First-principles data

Task: estimate the PET-MAD-S 1.6 (machine-learned potential) result for Sc2In2S (space group R-3m).
Answer: formation energy -1.04 eV per atom

Q: What does HISS give for Mo₂Nb (space group Cmcm)?
A: The lowest optical phonon at the zone centre (negative if imaginary) is 146.4 cm⁻¹.

Q: What does r²SCAN give for AlGa₄P₄As (space group Imm2) (-0.8% biaxial strain in the (010) plane)?
A: The lattice constant a is 3.859 Å, the lattice constant b is 3.907 Å, the lattice constant c is 27.26 Å, the density is 4.078 g/cm³, the mean distance to the nearest neighbour is 2.363 Å and the shortest distance from Ga to its first shell of neighbours is 2.355 Å.

Q: What does HSE give for BeRb₂Cs₂AsP (space group R3m)?
A: The volume is 40.1 Å³ per atom.

Q: What does r²SCAN+D3(BJ) give for GaTlSSe (space group R3m)?
A: The volume is 25.6 Å³ per atom.

Q: What does r²SCAN+SOC give for InPdLaSr (space group F4̄3m)?
A: The density of states within about 0.2 eV of the Fermi level is 0.759 states/eV per atom and the mean Fermi velocity is 4.069 10⁵ m/s.

Task: estimate the rev-vdW-DF2 result for PbK₂Sb₂ (space group Ibam).
Answer: volume 42.3 Å³ per atom

Q: What does GGA-PBEsol give for ordered Ge₀.₅Si₀.₅S₂ (space group I4̄)?
A: The elastic constant C33 is 44.23 GPa, the elastic constant C44 is 28.79 GPa, the Poisson's ratio (Hill average) is 0.218, the longitudinal speed of sound in a polycrystal is 4.059 km/s, the transverse speed of sound in a polycrystal is 2.437 km/s and the elastic Debye temperature is 284.2 K.

Task: estimate the LDA result for Cu2Sb-type AlMnGe (+2% biaxial strain in the (110) plane, other dimensions held).
Answer: calculated band gap 0.00 eV
Experimentally, unstrained AlMnGe (P4/nmm) has a band gap of 0 eV (metallic, no gap).

Q: What does HSE give for Gd3AlC (space group Pm-3m) (-3.6% biaxial strain in the (001) plane)?
A: The calculated band gap is 0.00 eV.

Task: estimate the rSCAN result for WZrO₄ (space group Pc) (remark: doubtful: it includes the strain energy of another functional's geometry).
Answer: energy of mixing from ZrO2 and WO2 in the P21/c structure 70.25 meV/atom

Q: What does HSE give for InAlGaB₂N₅ (space group Cm) (-1.6% biaxial strain in the (001) plane)?
A: The calculated smallest direct gap is 3.277 eV.

Q: What does HSE03 give for Au₂Y₃Ge (space group P4/mmm)?
A: The density of states within about 0.2 eV of the Fermi level is 0.509 states/eV per atom.

Q: What does r²SCAN give for NbRb₃Se₃Te (space group R3m)?
A: The lattice constant a is 11.30 Å, the lattice constant c is 8.230 Å, the density is 3.907 g/cm³, the mean distance to the nearest neighbour is 2.836 Å and the mean distance from Rb to its 13 nearest neighbours is 3.981 Å.

Task: estimate the GGA-PBEsol result for GaInZnSeS₂Te (space group P1).
Answer: longitudinal speed of sound in a polycrystal 3.694 km/s, transverse speed of sound in a polycrystal 2.074 km/s and elastic Debye temperature 234.1 K

Task: estimate the HISS result for LaIrH6 (space group R-3m) (+2.4% biaxial strain in the (11-20) plane).
Answer: calculated band gap 3.82 eV